Calculated properties

## InSnGaF6 [P3]
HSE06 results
remark: doubtful: it includes the strain energy of another functional's geometry
formation energy: -2.33 eV/atom

## Cl6RbV [F-43m, no. 216]
MACE-MPA-0 (machine-learned potential) results
formation energy: -1.38 eV/atom

## KInS2 [I-4m2]
PET-OMAD-S (machine-learned potential) results
formation energy: -0.93 eV/atom

## Be2Si2Bi3Sb [C2]
PBEsol results
formation energy: 0.27 eV/atom

## KLi2Sb [R3m, no. 160]
PET-OMat-S+D3(BJ) (machine-learned potential) results
formation energy: -0.54 eV/atom

## Cu3Sn2S2 [R-3m]
PET-OMat-S (machine-learned potential) results
formation energy: -0.09 eV/atom

## BaCd4La [F-43m, no. 216]
AM05 results
formation energy: -0.28 eV/atom

## HgZn2Se3 [Imm2]
PBEsol results
formation energy: -0.51 eV/atom

## HgTlF6 [P-1]
r2SCAN+D3(BJ)+SOC results
remark: doubtful: it includes the strain energy of another functional's geometry
formation energy: -1.56 eV/atom

## S5TeVW2 [Cm, no. 8]
LAK results
remark: doubtful: it includes the strain energy of another functional's geometry
formation energy: -0.74 eV/atom

## Al2InSb3 [Imm2, no. 44]
PET-OMat-S (machine-learned potential) results
formation energy: -0.13 eV/atom

## CaMgO6Sn2 [R3, no. 146]
LDA results
remark: doubtful: it includes the strain energy of another functional's geometry
formation energy: -2.56 eV/atom

## IrGe2 [I4/mcm]
LAK results
formation energy: -0.05 eV/atom

## scandium vanadate [Cmcm, no. 63]
PBEsol results
formation energy: -2.96 eV/atom

## GaInOs [I4mm, no. 107]
PET-OMat-S (machine-learned potential) results
formation energy: 0.16 eV/atom

## As2Ga4GeSe [I-42m, no. 121]
r2SCAN+D3(BJ)-ATM+SOC results
remark: doubtful: it includes the strain energy of another functional's geometry
formation energy: -0.39 eV/atom

## BaLaZn2Sb2 [P-3m1]
vdW-DF3-opt2 results
remark: doubtful: it includes the strain energy of another functional's geometry
formation energy: -0.72 eV/atom

## Ti2AlN [R-3m]
r2SCAN results
formation energy: -1.23 eV/atom

## As3Ga3InN [Pmm2, no. 25]
r2SCAN+SOC results
formation energy: -0.22 eV/atom

## magnesium cyanamide [R-3m, no. 166]
LDA results
remark: doubtful: it includes the strain energy of another functional's geometry
formation energy: -0.81 eV/atom
lab value: formation enthalpy = -60.3 kcal/mol (298 K)

## LiIrSe2 [P-3m1]
r2SCAN results
formation energy: -0.77 eV/atom

## AsKNa2 [Fm-3m, no. 225]
r2SCAN results
formation energy: -0.52 eV/atom

## K2TeCl4 [I4/mmm]
PET-MAD-S 1.6 (machine-learned potential) results
formation energy: -1.55 eV/atom

## AlAs4In4P [R3m, no. 160]
r2SCAN results
formation energy: -0.42 eV/atom

## PtCl3I [C2/m]
HSE06+D3(BJ) results
remark: doubtful
formation energy: -0.56 eV/atom

## L21 Au2InLu
PET-OMat-S (machine-learned potential) results
formation energy: -0.68 eV/atom

## NiRhScY [F-43m, no. 216]
HSE06 results
remark: doubtful: it includes the strain energy of another functional's geometry
formation energy: -0.74 eV/atom

## KLaBaF6 [P3]
PBEsol+D3(BJ) results
remark: doubtful
formation energy: -4.02 eV/atom

## Sc3InBN5 [Imm2]
r2SCAN+SOC results
formation energy: -0.90 eV/atom

## HgSe4TeZn4 [Imm2, no. 44]
PET-OMAD-S (machine-learned potential) results
formation energy: -0.51 eV/atom

## AgInO8Se2 [C2/m, no. 12]
PBEsol results
formation energy: -0.82 eV/atom

## AsCuS [P-3m1, no. 164]
PBEsol results
formation energy: -0.13 eV/atom
lab value: AsCuS (Pnma): formation enthalpy = -64.11 kJ/mol (298 K, EMF with Cu+ solid electrolyte)